Simulation summary

tetragonal Cu3In3Se8Si in P-4, #81 by evGW@r²SCAN => calculated minimum vertical band gap 1.050 eV
trigonal N2SeTh2 in P-3m1, #164 by DFT-HSE06 => calculated minimum vertical band gap 2.458 eV
monoclinic ClHPbSe in C2/m, #12, ε_biax = +1.5% in the (001) plane by DFT-HSE06 => calculated minimum vertical band gap 2.547 eV
triclinic GeMg2O10Si3 in P-1, #2 by PBEsol+D3 => calculated minimum vertical band gap 4.544 eV
monoclinic AsB4NP2 in Pm, #6 by DFT-HSE06 => calculated minimum vertical band gap 1.013 eV, orientationally averaged effective hole mass (harmonic average) 0.310 m_0
tetragonal Ga2InN3 in I-4m2, #119, uniaxial strain ∥ [001]: +3%, transverse dimensions constant by SCAN+rVV10 => calculated minimum vertical band gap 0.770 eV
Li10N3Br in P-6m2 by DFT-HSE06 => calculated minimum vertical band gap 2.825 eV
rhombohedral Al2GaInN4 in R-3m, #166, at p = 5 GPa by DFT-HSE06 => calculated minimum vertical band gap 3.982 eV
scheelite-type YVO4 in I41/a by DD-r²SCANH => calculated minimum vertical band gap 5.137 eV [measured: YVO4 (I41/amd): optical gap 3.78 eV (at an unstated temperature, by optical absorption, on a single crystal)]
tetragonal ordered Si0.5Ge0.5O2 in I41/a, #88 by rVV10 => calculated minimum vertical band gap 3.170 eV
Ga3AlPAs3 in Pmm2 by mTASK => calculated minimum vertical band gap 2.113 eV
trigonal tellurium disulfide (TeS2) in P-3m1, #164 by HLE17 => calculated minimum vertical band gap 0.932 eV